| compound | symmetry | case | functional | average volume per atom [A^3/atom] | experiment |
|---|---|---|---|---|---|
| ordered MgS0.25Te0.75 | Cm, No. 8 | biaxial ε_∥ = +2%, (001) plane | PBEsol | 30.7 | - |
| zircon-type hafnium(IV) silicate | - | - | LDA | 10.6 | volume = 10.73 Å³/atom (diffraction) |